DFT results

Calculations on monoclinic Ca3Co2Si4O14 in Cm, monoclinic with r²SCAN yield a net moment of 0.00 μB/atom.

Calculations on rhombohedral KYS2 in R-3m, rhombohedral with GLLB-SC yield a hole mass (harmonic mean over directions) of 0.699 m_e.

Calculations on hexagonal RbVF3 in P63/mmc, hexagonal with PBEsol (remark: doubtful: it relaxed to a cell whose proportions differ from the given one's by over 8%) yield a volume of 15.3 Å³/atom. Experimentally, RbVF3 (Pm-3m) has a volume of 14.63 Å³/atom (diffraction).

Calculations on trigonal In4TeSeS2 in P3m1, trigonal with PET-MAD-S 1.6+D3(BJ) (machine-learned potential) yield an energy of formation of -0.63 eV/atom.

With PBE, we obtain for rhombohedral Cd4SeTe3 in R3m, rhombohedral (6 GPa) a volume of 30.7 Å³/atom.

Calculations on hexagonal Gd2O3 in P-3m1, trigonal (+1% biaxial strain parallel to (0001)) with PBEsol yield a largest spin moment on one atom of 6.778 μB, an energy relative to the unstrained cell of 2.119 meV/atom and a mean in-plane stress, positive in tension of 2.639 GPa.

Calculations on monoclinic AuCo2BiO4 in C2/m, monoclinic with PBEsol yield a lattice constant a of 13.18 Å, a lattice constant b of 2.953 Å, a lattice constant c of 4.954 Å, a density of 10.20 g/cm³, a mean distance to the nearest neighbour of 2.008 Å and a β of the conventional cell of 97.16 °.

Calculations on LiF in Fm-3m (-1% uniaxial strain along [001]) with PBE yield a static permittivity of 10.2. In the lab, unstrained LiF (Fm-3m) shows a static permittivity of 9.01 (tabulated).